First-principles data

AgAl (space group P2$_{1}$3) was studied in LDA, where its cell volume per atom equals 16 Å^3/atom. Measurements on AgAl (R-3m) find a volume of 17.18 Å³/atom (diffraction).